PBE+U gives Ba3NbV2O9 in P1 a cell length a of 5.811 Å, a b of 5.817 Å and a lattice constant c of 14.34 Å.
DFT-LDA gives WSSe in P-3m1, trigonal a G_Hill of 51.67 GPa, a modulus of elasticity (Hill average) of 123.5 GPa, an elastic tensor component C11 of 242.9 GPa, an elastic tensor component C12 of 52.16 GPa and an elastic tensor component C13 of 16.09 GPa.
GGA-PBE gives KTiOTe in Pmm2, orthorhombic (-2% biaxial strain parallel to (010)) a DOS near EF (about ±0.2 eV) of 0.652 states/eV per atom, a mean carrier speed at the Fermi energy of 1.941 10⁵ m/s, a near-EF spin polarization of 79.76 %, a maximum atom-resolved spin moment of 0.924 Bohr magnetons, an energy difference ΔE with respect to the unstrained lattice of 5.070 meV atom⁻¹ and an average of the two in-plane principal stresses (tension taken as positive) of -1.470 GPa.
PBE+U gives BaCrO3 in P-3m1 a maximum atom-resolved spin moment of 2.860 Bohr magnetons.
PET-OMat-S (machine-learned potential) gives LaNi2SnPb in I4mm, tetragonal a softest optical mode frequency at q = 0 (negative if unstable) of -55.98 1/cm.
r²SCAN gives Ga2PAs in P3m1 (+4.5% biaxial strain in the (0001) plane) a lattice strain Δd/d0 of the (0001) planes of -1.699 %.
GGA-PBEsol gives a two-dimensional (2D) nanosheet of Pb2SSe (+2% equibiaxial in-plane strain) (remark: doubtful) an ionization potential (IP) of 4.56 eV.
r²SCAN+rVV10 gives B2 CoFe a bulk modulus K of 203 GPa. In experiments on it, the bulk modulus is 188 GPa (300 K).
GGA-PBEsol predicts that KScO2 in R-3m (+1.5% uniaxial strain along [1-100]) has an energy difference ΔE with respect to the unstrained lattice of 1.784 meV atom⁻¹ and a uniaxial tensile stress (negative in compression) of 3.010 GPa.
PBE+SOC predicts that VW3 in Cmmm (+1% biaxial strain in the (001) plane, other dimensions held) has a DOS near EF (about ±0.2 eV) of 0.469 states/eV per atom.
r²SCAN predicts that NaLuVO4 in I4mm, tetragonal has a magnetic moment of 0.14 μB/atom.
GGA-PBEsol predicts that WS2 in P63/mmc, hexagonal (under uniaxial strain of +1% in the [11-20] direction) has a computed lowest direct bandgap of 1.763 eV. Experimentally, unstrained WS2 (P63/mmc) has a smallest direct gap of 1.98 eV (300 K, A exciton transition energy, exciton binding not added).
rigid-ion Morse (force field) gives TiGeO4 in P21/c, monoclinic (under uniaxial strain of -4.5% in the [100] direction) an atomic volume of 9.7 Å³/atom.
PW91 predicts that IrNi7Si8 in Cm, monoclinic (6 GPa) has a computed band gap Eg of 0.00 eV.
GGA-PBEsol predicts that wurtzite ZnS has a cell length a of 3.783 Å, a lattice constant c of 6.211 Å, a crystal density of 4.203 g/cm3, a mean nearest-neighbour (NN) spacing of 2.320 Å, a shortest bond length from S to its first coordination sphere of 2.320 Å and a longest center-to-vertex distance in the S coordination polyhedron of 2.324 Å. Measurements on it find a = 3.822, c = 6.26 Å (wurtzite, 300 K) and a density of 4.09 g/cm³ (wurtzite 2H, X-ray density).
EAM (force field) predicts that NiCuAl2 in R3m, rhombohedral (remark: doubtful: it relaxed to a cell whose proportions differ from the given one's by over 8%) has a bulk modulus K of 81 GPa.
DFT-LDA gives h-BN (initial space group P63/mmc) a computed band gap Eg of 3.39 eV. Experiment gives it a band gap of 6.4 eV (hexagonal, approximate).
r²SCAN gives InAlN2 in P3m1, trigonal an elastic tensor component C33 of 351.3 GPa, an elastic tensor component C44 of 67.32 GPa, a Poisson's ratio (Voigt–Reuss–Hill average) of 0.291, an empirically estimated Vickers hardness of 12.37 GPa, a polycrystalline P-wave velocity of 7.141 km s⁻¹ and a speed of sound (shear waves, polycrystal) of 3.876 km s⁻¹.
rigid-ion Morse (force field) predicts that SnSiO4 in P-3m1, trigonal has an atomic volume of 22.3 Å³/atom.
WC predicts that CsPbI2Br in Pmmm, orthorhombic (initial space group P21/m) (remark: doubtful: it includes the strain energy of another functional's geometry) has a relative energy vs. the Pmmm polymorph of -0.23 meV atom⁻¹.
PET-OMat-S (machine-learned potential) predicts that tetragonal WSi2 in I4/mmm, tetragonal has an atomic volume of 13.7 Å³/atom. In the lab, it shows a volume of 13.48 Å³/atom (diffraction).
GGA-PBE gives CdZn3S4 in P3m1 (+1.5% biaxial strain in the (10-10) plane) a softest optical mode frequency at q = 0 (negative if unstable) of 43.63 1/cm and a direction-averaged optical dielectric constant of 6.012.
GGA-PBE predicts that MnZrO3 in R-3 (on the lattice of MnTiO3) has a mean nearest-neighbour (NN) spacing of 1.995 Å and a mean distance between the zirconium site and the 6 closest atoms of 2.077 Å.
GGA-PBE gives a sheet of V3GeSe8 (+2.4% biaxial strain in its plane) a mean nearest-neighbour (NN) spacing of 2.523 Å, a thickness d from the bottommost to the topmost atom of 3.001 Å, a shortest bond length from Se to its first coordination sphere of 2.508 Å and a longest center-to-vertex distance in the Se coordination polyhedron of 2.616 Å.
PET-OMAD-S (machine-learned potential) gives InGa2AlSb4 in Pm, monoclinic an atomic volume of 30.1 Å³/atom.
GGA-PBE predicts that Hg5Zn3S7Se in P3m1, trigonal (-0.5% biaxial strain parallel to (11-20)) has a computed band gap Eg of 0.00 eV.
GGA-PBEsol predicts that MgLa2Ni2 in P4/mbm, tetragonal (+1% biaxial strain parallel to (001)) has an atomic volume of 21.8 Å³/atom.
GGA-PBEsol gives antiperovskite Ti3AlN (under uniaxial strain of +1% in the [110] direction) a softest optical mode frequency at q = 0 (negative if unstable) of 177.0 1/cm.
GGA-PBE predicts that a sheet of TiSnSe4 has a cell length a of 3.643 Å, a b of 6.623 Å, a mean nearest-neighbour (NN) spacing of 2.614 Å, a thickness d from the bottommost to the topmost atom of 3.161 Å, a shortest bond length from Sn to its first coordination sphere of 2.719 Å and a longest center-to-vertex distance in the Sn coordination polyhedron of 2.770 Å.
PW91 gives Sr3Zr2HfO9 in P-3m1 a computed lowest direct bandgap of 3.566 eV.
DFT-LDA gives 21R-SiC (+1.5% biaxial strain parallel to (11-20)) a lattice strain Δd/d0 of the (11-20) planes of -0.471 %.
GGA-PBEsol gives Pt2Ni2SiGe3 in Pm, monoclinic (+3% biaxial strain parallel to (010)) a DOS near EF (about ±0.2 eV) of 0.319 states/eV per atom, an energy difference ΔE with respect to the unstrained lattice of 13.97 meV atom⁻¹ and an average of the two in-plane principal stresses (tension taken as positive) of 4.766 GPa.